Calculated properties

Rb3K2AgSb2 in R-3m by DFT-r2SCAN -> unit-cell parameter a 6.099 Å, c-axis lattice parameter 29.30 Å, ρ 3.621 g/cc, mean distance to the closest neighbouring atom 3.295 Å
C7H6N2O8 in C2 by r2SCAN+D3(BJ) -> unit-cell parameter a 15.99 Å, b 5.734 Å, c-axis lattice parameter 12.28 Å, ρ 1.846 g/cc, mean distance to the closest neighbouring atom 1.159 Å, angle β between the conventional lattice vectors a and c 128.1 °
In2NiYb in Cmcm, -3% uniaxial strain along [010] by DFT-r2SCAN -> unit-cell parameter a 4.315 Å, b 9.978 Å, c-axis lattice parameter 7.597 Å, ρ 9.370 g/cc, mean distance to the closest neighbouring atom 2.694 Å, minimum distance from In to its nearest neighbors 2.653 Å; vs experiment: In2NiYb (Cmcm): a = 4.307, b = 10.33, c = 7.581 Å (diffraction, on the paper's own axes)
AgBaSe3Y in Cmcm, -2% biaxial strain in the (001) plane by DFT-r2SCAN -> unit-cell parameter a 4.188 Å, b 13.93 Å, c-axis lattice parameter 10.87 Å, ρ 5.979 g/cc, mean distance to the closest neighbouring atom 2.755 Å, minimum distance from Ag to its nearest neighbors 2.607 Å; vs experiment: AgBaSe3Y (Cmcm): a = 4.239 Å (single crystal, 115 K, single-crystal X-ray diffraction, on the paper's own axes)
AsScZr2 in Cmcm by DFT-r2SCAN -> unit-cell parameter a 3.607 Å, b 10.65 Å, c-axis lattice parameter 8.763 Å, ρ 5.964 g/cc, mean distance to the closest neighbouring atom 2.774 Å
Ga2Mg2S5 in P-3m1, +2% biaxial strain in the (0001) plane by HSE06+D3 -> unit-cell parameter a 3.760 Å, c-axis lattice parameter 15.19 Å, ρ 3.111 g/cc, mean distance to the closest neighbouring atom 2.352 Å, minimum distance from Mg to its nearest neighbors 2.532 Å, maximum distance from Mg to its first-shell neighbors 2.634 Å
Co2MoPt in I4/mmm, at 5 GPa by DFT-PBEsol -> unit-cell parameter a 4.211 Å, c-axis lattice parameter 5.579 Å, ρ 13.73 g/cc, mean distance to the closest neighbouring atom 2.526 Å, minimum distance from Mo to its nearest neighbors 2.526 Å, maximum distance from Mo to its first-shell neighbors 2.978 Å
NiAlCl6 in C2/m, +3% biaxial strain in the (100) plane by r2SCAN+rVV10 -> unit-cell parameter a 11.56 Å, b 10.59 Å, c-axis lattice parameter 5.953 Å, ρ 2.790 g/cc, mean distance to the closest neighbouring atom 2.274 Å, minimum distance from Ni to its nearest neighbors 2.226 Å
FeTa5 in Cmmm, spins ferromagnetic by DFT-r2SCAN -> unit-cell parameter a 4.647 Å, b 13.43 Å, c-axis lattice parameter 3.249 Å, ρ 15.73 g/cc, mean distance to the closest neighbouring atom 2.722 Å
FeTaTe3 in P21/m, spins ferromagnetic by rev-vdW-DF2 -> unit-cell parameter a 7.489 Å, b 3.556 Å, c-axis lattice parameter 10.03 Å, ρ 8.196 g/cc, mean distance to the closest neighbouring atom 2.668 Å, angle β between the conventional lattice vectors a and c 110.0 °
chalcopyrite CuInTe2, -2.25% uniaxial strain along [001] by DFT-HSE06 -> unit-cell parameter a 6.299 Å, c-axis lattice parameter 12.25 Å, ρ 5.925 g/cc, mean distance to the closest neighbouring atom 2.656 Å, minimum distance from In to its nearest neighbors 2.808 Å, maximum distance from In to its first-shell neighbors 2.808 Å; vs experiment: unstrained CuInTe2 (chalcopyrite, I-42d): density = 6.1 g/cm³; unstrained CuInTe2 (tetragonal, I-42d): a = 6.179, c = 12.36 Å
Br4Ge in I-42m by HSE06+D3 -> unit-cell parameter a 5.987 Å, c-axis lattice parameter 10.88 Å, ρ 3.340 g/cc, mean distance to the closest neighbouring atom 2.277 Å, minimum distance from Br to its nearest neighbors 2.277 Å, maximum distance from Br to its first-shell neighbors 2.277 Å
Ag3CuS2 in I41/a, +0.8% biaxial strain in the (001) plane by DFT-r2SCAN -> unit-cell parameter a 9.276 Å, c-axis lattice parameter 10.81 Å, ρ 6.443 g/cc, mean distance to the closest neighbouring atom 2.333 Å, minimum distance from Ag to its nearest neighbors 2.425 Å, maximum distance from Ag to its first-shell neighbors 2.858 Å; vs experiment: unstrained Ag3CuS2 (jalpaite, I41/amd): density = 6.82 g/cm³ (measured density)
B8NbV7 in C2, +1% biaxial strain in the (001) plane by DFT-r2SCAN -> unit-cell parameter a 4.318 Å, b 16.45 Å, c-axis lattice parameter 4.262 Å, ρ 5.879 g/cc, mean distance to the closest neighbouring atom 2.029 Å, minimum distance from Nb to its nearest neighbors 2.280 Å
AgCo2Nb in Fm-3m by DFT-r2SCAN -> unit-cell parameter a 5.992 Å, ρ 9.837 g/cc, mean distance to the closest neighbouring atom 2.595 Å
4H-CSi by DFT-HSE06 -> unit-cell parameter a 3.071 Å, c-axis lattice parameter 10.05 Å, ρ 3.244 g/cc, mean distance to the closest neighbouring atom 1.880 Å, minimum distance from C to its nearest neighbors 1.879 Å, maximum distance from C to its first-shell neighbors 1.890 Å; vs experiment: a = 3.081, c = 10.085 Å (4H), density = 3.2 g/cm³ (4H)